Simulation summary

Compound; Symmetry; System; Method; Mean atomic volume [Å³/atom]; experiment
Mg4Bi2AsPO12; Amm2; -; PBEsol; 12.7; -
ScCo3C; Pm-3m; -; r²SCAN; 10.8; -
AlSiS; R-3m, No. 166; -0.75% (0001) biaxial strain; r2SCAN+D3(BJ); 21.0; -
LaAgAs; P63/mmc; -; LDA; 22.4; -
Bi2O2S; Pnnm, No. 58; -; PET-OMAD-S (machine-learned potential); 17.4; -
lithium oxide Li2O; P4_2/mnm, No. 136; -; PBEsol+D3(BJ); 9.0; Li2O (Fm-3m): volume 8.19 Å³/atom (diffraction)
W3MoSe2Te6; P3m1, No. 156; under uniaxial strain of +2.4% in the [1-100] direction; r2SCAN+rVV10; 24.7; -
scandium gold oxide ScAuO; P4/nmm, No. 129; -; PBEsol; 14.9; -
In-Sn compound InSn; I4_1/amd, No. 141; -; r²SCAN; 26.8; -
La-Y-Cd compound La2YCd; P4/mmm, No. 123; -; SCAN+rVV10; 30.6; -
HgZn5Se6; C222; -; PET-MAD-S 1.6 (machine-learned potential); 23.8; -
InGaTe2; P4/mmm; at 6 GPa; AM05; 24.6; -
Na2Al2P2S; C2/m, No. 12; -; PBEsol; 21.2; -
Pd-Cu compound Pd3Cu; Pm-3m, No. 221; -; r²SCAN; 14.1; -
Cu-Zn-Ga compound Cu3ZnGa2; P4/mmm, No. 123; -; MACE-MPA-0 (machine-learned potential); 13.7; -
TiIrBi; F-43m; -; PET-OMAD-S (machine-learned potential); 20.2; -